GGA-PBEsol run on ordered Sn₀.₂Si₀.₈C (space group I-4m2), +1.5% biaxial strain in the (100) plane finished: volume = 11.6 A^3/atom
GGA-PBE run on Ge3Si3N8 (space group Pm), +1.2% biaxial strain in the (100) plane finished: volume = 11.9 A^3/atom
GGA-PBE run on HfO2 (space group P42/nmc), -1.5% biaxial strain in the (001) plane finished: volume = 11.1 A^3/atom [lab value: unstrained HfO2 (P21/c): volume = 11.53 Å³/atom (diffraction)]
optB88-vdW run on ZrW₃S₄Se₄ (space group P-6m2), +1.2% biaxial strain in the (0001) plane finished: volume = 21.2 A^3/atom